Computed values

With r²SCAN-D4/SMD//B3LYP-D4 with no outer waters, we obtain for the aqueous conversion of [Y(C2H3O2)(H2O)6]²⁺ (dodecahedral, singlet, ligand bound by 2 carboxyl O) to [Y(C2H3O2)(H2O)8]²⁺ (tricapped trigonal prismatic, singlet, ligand bound by 1 carboxyl O) (balanced by liquid water; ligand, in any protonation state: acetate) (remark: not checked against measurements) a standard Gibbs energy change at 25 °C of 13.6 kJ/mol.
Calculations on N in place of O at the 180° domain wall on (010) in polar orthorhombic (Pca21) Hf0.5Zr0.5O2 (with the tetragonal pattern kept and the polar layers in register, cations ordered in planes that alternate along c, charge -1, defect at (0.25, 0.25, 0.25) of the non-polar parent's cell, 4-fold O site, one defect per 53 Å² of wall, wall moving with oxygen staying in its cation tetrahedron) with r²SCAN on r²SCAN+rVV10 geometries (remark: not checked against measurements) yield a barrier for the same area of wall without the defect of 0.158 eV.
Calculations on the gas-phase dissociation InFI⁺ → InF + I⁺ with ωB97M-V//ωB97X-D3(BJ) (remark: not checked against measurements) yield a dissociation energy at 0 K of 2.96 eV.
With rev-vdW-DF2, we obtain for the reaction MoO2Cl2* → MoOCl2* + O* on Si-terminated tetragonal MoSi2(112) precovered with 7.3 O per nm² (1.24 nm² cell) (remark: this method missed its lab check on clean surfaces' barriers; the layer has a lower arrangement that the search missed; the surface itself rearranges; may include a further rebuilding of the surface; only an estimate, as no saddle converged) an energy of the transition state relative to the gas-phase reactant of -3.08 eV.
Calculations on the reactant complex of the gas-phase ligand exchange SiH3N(CH3)2 + Al(CH3)3 → SiH2(CH3)(N(CH3)2) + AlH(CH3)2 (spin multiplicity 1) with ωB97X-D3(BJ) yield an entropy at 298 K and 1 bar relative to the separated reactants of -196.5 J/(mol K), a N-Al distance (additional bond between the two reactants) of 2.08 Å, a N-Al Mayer bond order (additional bond between the two reactants) of 0.41 and a total Hirshfeld charge on the first reactant's atoms of 0.31 e.
With r²SCAN, we obtain for PdAsSe (#198) a lattice constant a of 6.143 Å. Measurements on PdAsSe (P213) find a = 6.092 Å.
Calculations on the reaction AlMe2(OiPr) → C5H12AlO* + H* (by C-H scission; AlMe2(OiPr) = isopropoxodimethylaluminium) at a full inhibitor layer of butanethiol (bound by BuSH → C4H9S* + ½ H2; 6.1 per nm²), less one molecule per cell, on bare Cu(111) (1.48 nm² cell) with rev-vdW-DF2//r²SCAN+rVV10 (remark: not checked against measurements; an unconfirmed saddle; the inhibitors move aside, over an unknown barrier) yield a transition-state energy (relative to the separated reactants) of 0.90 eV, an activation barrier (from the adsorbed state) of 1.49 eV and a shift of the transition-state energy by the inhibitor (inhibited less uninhibited surface, each at its best site) of 1.25 eV.
Calculations on an In atom (bonded to 5 O; to 6 O without the defect; 2.32 Å from the defect) at an O vacancy holding two H (charge +2; as one H on metal and a hydroxyl; the missing O was bonded to 3 In; nearest metals In at 1.9 Å, In at 2.1 Å, In at 2.3 Å, In at 3.1 Å and Ga at 3.3 Å) in amorphous In-Ga-Zn oxide (In:Ga:Zn = 2:1:1) with r²SCAN (remark: such values missed their lab check, which had only other elements; a learned potential made the glass) yield a quadrupole coupling C_Q of ¹¹⁵In of 210 MHz and a field-gradient asymmetry η of 0.67.
With r²SCAN+rVV10, we obtain for a free-standing (010) slab of nonpolar orthorhombic (Pbcn) Hf$_{0.5}$Zr$_{0.5}$O$_2$ with 5 cation layers (pristine surface, alternating planes of hafnium and zirconium, indexed using lattice parameters 4.9, 5.7 and 5.2 Å) (remark: not checked against measurements; the k-mesh can miss a band edge) an ionisation energy (face with the higher vacuum level) of 7.25 eV, an ionisation energy (face with the lower vacuum level) of 7.02 eV, an electron affinity (face with the higher vacuum level) of 3.03 eV, an electron affinity (face with the lower vacuum level) of 2.80 eV and a calculated band gap (counting any surface states) of 4.23 eV.
Calculations on Ir(100) with one Ir atom 1.8 Å below the surface replaced by W with RPBE on rescaled rev-vdW-DF2 geometries (remark: the same calculation in rev-vdW-DF2 missed its lab check on pure metals; the real surface reconstructs, unlike this one) yield a substitution energy (W taken from solid W, Ir returned to solid Ir) of -1.43 eV and a segregation energy (from the like site 3.8 Å deep, negative if this site is favored) of -0.50 eV.
With LAK ΔSCF on r²SCAN geometries, we obtain for a Zn atom (neighbours O at 1.97, 1.99 and 2.02 Å; H at 1.63 Å; nearest metal Zn at 2.77 Å; 1.63 Å from the defect) at interstitial H (charge -1; as H on metal; nearest metals Zn at 1.6 Å, Zn at 1.7 Å, In at 2.3 Å, Ga at 3.3 Å and Zn at 3.5 Å) in a-InGaZnO$_4$ at a low density of 5.53 g/cm³ (remark: not checked against measurements; a learned potential made the glass; usually not the lowest form at this charge; without the cell's charged background, about 0.2 eV higher per unit of positive charge) a core-level Zn 2p binding-energy shift (relative to its element's mean in the defect-free film) of 0.06 eV.
Calculations on the binding of F⁻ to [GaF$_4$(H$_2$O)$_2$]⁻ in water to give [GaF$_5$(H$_2$O)]²⁻ and H$_2$O with ωB97M-V/SMD//B3LYP-D4 with 12 explicit outer waters (remark: this method missed its lab check; the method's mean absolute error on like measurements is 1.8 log units) yield a log10 of the binding constant at 25 °C of -2.1 and a standard Gibbs energy of reaction at 25 °C of 11.9 kJ/mol.
With r²SCAN + Boltzmann transport with a constant mean free path, we obtain for Zr$_2$NiAs$_2$ (#194) (r2SCAN-relaxed structure) (remark: this method missed its lab check) an ordinary weak-field Hall coefficient at 295 K (negative if electron-like) (field along a) of -25.7 ×10⁻¹⁰ m³/C, an ordinary weak-field Hall coefficient at 295 K (negative if electron-like) (field along c) of -28.1 ×10⁻¹⁰ m³/C and an ordinary weak-field Hall coefficient at 295 K (negative if electron-like) (averaged over directions) of -26.5 ×10⁻¹⁰ m³/C.
With LC-ωPBE-D3(BJ)/SMD//B3LYP-D4 with no outer waters and a literature proton hydration energy, we obtain for the aqueous equilibrium [Cu(C6H5O2)(H2O)3]⁺ ⇌ [Cu(C6H4O2)(H2O)2] + H2O + H⁺ (ligand, in any protonation state: catecholate) (remark: the same calculation in ωB97M-V/SMD missed its lab check; the method's mean absolute error on like measurements is 4.1 log units; a ligand is largely a radical, so the oxidation state is only formal) a pKa at 25 °C of 4.7.
With r²SCAN+rVV10, we obtain for triethylaluminium adsorbed on a full inhibitor layer of (dimethylamino)trimethylsilane (bound by SiMe3(NMe2) → SiC5H14N* + ½ H2; 2.0 per nm²), less one molecule per cell, on clean (110) facet of Mo (1.54 nm² periodic slab model) (remark: not checked against measurements) a molecular adsorption energy (negative if bound) of -2.55 eV.
With RPBE, we obtain for Cu$_{\mathrm{Co}}$ in face-centered cubic Co (remark: this method missed its lab check) a change in formation energy at a hydrostatic volume change of -1.5% of 18 meV, a change in formation energy at a hydrostatic volume change of +1.5% of -18 meV, a change in formation energy at -2% biaxial strain in the (111) plane of 33 meV, a change in formation energy at +2% biaxial strain in the (111) plane of -36 meV, a change in formation energy at -1% strain under uniaxial stress along [100] of 2 meV and a change in formation energy at +1% strain under uniaxial stress along [100] of -4 meV.
Calculations on an In atom (neighbours O at 2.06, 2.10, 2.12, 2.17 and 2.30 Å; nearest metal In at 3.23 Å; 4.41 Å from the defect) at an O vacancy (charge +1; the missing O was bonded to 3 In and 1 Ga; nearest metals In at 1.9 Å, Ga at 2.0 Å, In at 2.7 Å, In at 2.7 Å and In at 3.6 Å) in amorphous In-Ga-Zn oxide (In:Ga:Zn = 3:1:1) with HSE06 on r²SCAN geometries (remark: a learned potential made the glass; this form is never the stable one in HSE06) yield a net s spin on the atom (in its PAW sphere) of 0.004 electrons, a net p spin on the atom (in its PAW sphere) of 0.003 electrons and a net d spin on the atom (in its PAW sphere) of 0.001 electrons.
With RPBE//rev-vdW-DF2, we obtain for the (110) ScSi surface (#63) (outer planes as cut: Si/Si/Sc/Sc at depths of 0.0/0.6/1.6/2.7 Å, axes: 4.0 × 9.9 × 3.7 Å) (remark: not checked against measurements) a surface energy (at mid-range chemical potentials) of 1.68 J/m2.
Calculations on isopropoxodimethylaluminium adsorbed on a full inhibitor layer of bis(dimethylamino)dimethylsilane (bound by SiMe2(NMe2)2 → SiC4H12N* + C2H6N*; 1.3 per nm²), less one molecule per cell, on clean (110) facet of W (A = 1.48 nm², P = 10 Pa) with transition-state theory on rev-vdW-DF2//r²SCAN+rVV10 (remark: not checked against measurements; with estimated vibrations) yield a log10 of the equilibrium fractional coverage by the intact molecule, ignoring reactions (250 °C) of 0.0.
With ωB97X-D3(BJ), we obtain for the product complex of the gas-phase ligand exchange Ni(CH2CHCH2)2 + AlH3 → NiH(CH2CHCH2) + AlH2(CH2CHCH2) (singlet) a Al-C distance (bond that the reaction forms) of 1.97 Å and a Al-C Mayer bond order (bond that the reaction forms) of 1.05.
Calculations on rock-salt AlN with 12.5% of the cations replaced by Zn and 4.17% of the N atoms removed for charge neutrality (0 GPa, Al$_{42}$Zn$_6$N$_{46}$ quasirandom supercell, single configuration) with HSE06 on r²SCAN+rVV10 geometries (remark: the same calculation in r2SCAN+rVV10 missed its lab check) yield an energy relative to the wurtzite phase of 333.0 meV per formula unit.
With r²SCAN+rVV10, we obtain for the reaction [C5H9O2]* + Ru(tmm)(CO)3 → [C5H9O2]Ru(tmm)(CO)2* + CO (Ru(tmm)(CO)3 = tricarbonyl(trimethylenemethane)ruthenium) at a full inhibitor layer of pivalic acid (bound by tBuCOOH + OH* → C5H9O2* + H2O; 0.7 per nm²) on methylated amorphous SiO2 (a model of SiOCH), with 2.8 Si-CH3 and 1.4 OH per nm² (1.45 nm² cell) (remark: an unconfirmed saddle; one patch of a glass that a learned potential made; the slab may have a lower form) a Bader charge of the reacting O atom at the transition state of -1.22 e, a Bader charge of the reacting Ru atom at the transition state of 0.86 e and a Bader charge of the reacting C atom at the transition state of 1.18 e.
With PBEsol on r²SCAN+rVV10 geometries, we obtain for the short-circuited W(110)/Pca2_1-Hf$_{0.5}$Zr$_{0.5}$O$_2$(001)/W(110) heterostructure (8 cation planes thick, ordered alloy, bcc W strained to fit the film, abrupt single-domain model, polarization counted from cubic fluorite, with 1/2 O removed for each outermost cation at its top interface, polarized away from the top interface) (remark: not checked against measurements; includes any change in the interface's reconstruction) an energy change from the stoichiometric interface (relative to O2 at 0 K, uncorrected) of 4.22 eV per O removed.
With CCSD(T)//ωB97X-D3(BJ), we obtain for the gas-phase dissociative ionization e⁻ + SiMe2(OSiH3) → SiMe(OSiH3)⁺ + CH3 + 2 e⁻ (remark: not checked against measurements) a thermochemical threshold energy at 0 K of 10.24 eV.